Sc2Ir6B (Fm-3m): theory against experiment

Lattice constant a. Calculations give 8.011 Å with r2SCAN. In the lab it is 7.965 Å (ordered double perovskite boride (boron-vacancy ordered, K2PtCl6-type arrangement), X-ray diffraction) and 7.965 Å (298 K).